DFT results

When ZnGeN2 (Pna21) is measured, a = 5.467, b = 6.446, c = 5.191 Å (powder XRD, on the paper's own axes). We ran GGA-PBEsol on orthorhombic ZnGeN2 (Pna21) and found that its ρ is 6.093 g/cm^3, its average nearest-neighbor distance ⟨dNN⟩ is 1.899 Å, its unit cell dimension a is 5.444 Å, its cell length b is 6.409 Å, its cell parameter along the c axis is 5.187 Å and its shortest Zn–X distance (X any atom) is 2.018 Å.
When GaIn2As2Sb (P3m1) is calculated with LDA, the ρ is 5.712 g/cm^3, the average nearest-neighbor distance ⟨dNN⟩ is 2.561 Å, the unit cell dimension a is 4.269 Å, the cell parameter along the c axis is 10.52 Å and the ⟨dNN⟩ (In site, 4-fold coordination) is 2.673 Å.
We ran GGA-PBE on CaSrZr2O6 (P4/mmm) and found that its ρ is 4.696 g/cm^3, its average nearest-neighbor distance ⟨dNN⟩ is 2.244 Å, its unit cell dimension a is 4.157 Å, its cell parameter along the c axis is 8.312 Å and its shortest Zr–X distance (X any atom) is 2.059 Å.
When Pd5AuSn2 (Amm2) is calculated with GGA-PBEsol, the ρ is 12.49 g/cm^3, the average nearest-neighbor distance ⟨dNN⟩ is 2.783 Å, the unit cell dimension a is 4.627 Å, the cell length b is 5.729 Å, the cell parameter along the c axis is 9.698 Å and the ⟨dNN⟩ (Pd site, 12-fold coordination) is 2.833 Å.
When LuGaAl2S6 (R3) is calculated with GGA-PBE, the ρ is 4.173 g/cm^3, the average nearest-neighbor distance ⟨dNN⟩ is 2.433 Å, the unit cell dimension a is 6.312 Å, the cell parameter along the c axis is 16.99 Å and the ⟨dNN⟩ (Lu site, 6-fold coordination) is 2.654 Å.
When TiAl2NbCo8 (R3m) is calculated with GGA-PBEsol, the ρ is 7.800 g/cm^3, the average nearest-neighbor distance ⟨dNN⟩ is 2.430 Å, the unit cell dimension a is 4.662 Å, the cell parameter along the c axis is 22.60 Å and the ⟨dNN⟩ (Al site, 16-fold coordination) is 2.743 Å.
When In2Al2As3P (Pm) is calculated with r²SCAN, the ρ is 4.516 g/cm^3, the average nearest-neighbor distance ⟨dNN⟩ is 2.469 Å, the unit cell dimension a is 5.820 Å, the cell length b is 4.116 Å, the cell parameter along the c axis is 8.278 Å and the angle between the a and c axes of the conventional cell is 90.11 deg.
When HfZrO4 (Cmmm) is calculated with GGA-PBEsol, the ρ is 7.386 g/cm^3, the average nearest-neighbor distance ⟨dNN⟩ is 2.079 Å, the unit cell dimension a is 6.821 Å, the cell length b is 6.834 Å, the cell parameter along the c axis is 3.219 Å and the shortest Zr–X distance (X any atom) is 2.092 Å.
In experiments on BeCl2 (Ibam), the density is 1.9 g/cm³ (orthorhombic, 298 K) and a = 5.285, b = 9.807, c = 5.227 Å (diffraction, on the paper's own axes). We ran PBE+D3(BJ) on SiS2-type BeCl2 and found that its ρ is 2.002 g/cm^3, its average nearest-neighbor distance ⟨dNN⟩ is 2.026 Å, its cell parameter along the c axis is 5.188 Å and its ⟨dNN⟩ (Cl site, 2-fold coordination) is 2.026 Å.
We ran r²SCAN on W3Nb5 (Cmm2) and found that its ρ is 12.33 g/cm^3, its average nearest-neighbor distance ⟨dNN⟩ is 2.770 Å, its unit cell dimension a is 3.236 Å, its cell length b is 4.574 Å, its cell parameter along the c axis is 18.49 Å and its ⟨dNN⟩ (Nb site, 8-fold coordination) is 2.829 Å.
When TaReS2Te2 (P-6m2) is calculated with PBE+D3(BJ), the ρ is 9.487 g/cm^3, the average nearest-neighbor distance ⟨dNN⟩ is 2.590 Å, the unit cell dimension a is 3.337 Å, the cell parameter along the c axis is 12.46 Å and the ⟨dNN⟩ (Ta site, 6-fold coordination) is 2.474 Å.
When Li2HfO3 (Cc) is measured, the density is 6.54 g/cm³ (directly measured, not X-ray density). We ran GGA-PBEsol on Li2HfO3 (Immm) and found that its ρ is 6.863 g/cm^3 and its average nearest-neighbor distance ⟨dNN⟩ is 2.068 Å.
We ran GGA-PBEsol on Mg2RuRhNi4C2 (I4/mmm) and found that its ρ is 7.420 g/cm^3, its average nearest-neighbor distance ⟨dNN⟩ is 2.074 Å, its unit cell dimension a is 5.373 Å, its cell parameter along the c axis is 7.928 Å and its ⟨dNN⟩ (Ru site, 2-fold coordination) is 1.969 Å.
We ran GGA-PBE on V3C2 (Pnma) and found that its ρ is 6.104 g/cm^3, its average nearest-neighbor distance ⟨dNN⟩ is 2.069 Å, its unit cell dimension a is 5.568 Å, its cell length b is 2.972 Å, its cell parameter along the c axis is 11.63 Å and its average distance from the V site to the atoms in its nearest-neighbour shell is 2.138 Å.
We ran GGA-PBEsol on HfV4N5 (Immm) and found that its ρ is 8.205 g/cm^3, its average nearest-neighbor distance ⟨dNN⟩ is 2.028 Å, its unit cell dimension a is 2.959 Å, its cell length b is 4.172 Å, its cell parameter along the c axis is 14.83 Å and its ⟨dNN⟩ (V site, 6-fold coordination) is 2.082 Å.
As measured, ZrSiO4 (phase not stated) has a density of 4.6 g/cm³ (tetragonal). When ZrSiO4 (P-3m1) is calculated with GGA-PBE, the ρ is 2.216 g/cm^3, the average nearest-neighbor distance ⟨dNN⟩ is 1.755 Å, the unit cell dimension a is 5.550 Å, the cell parameter along the c axis is 10.30 Å and the ⟨dNN⟩ (Zr site, 4-fold coordination) is 1.932 Å.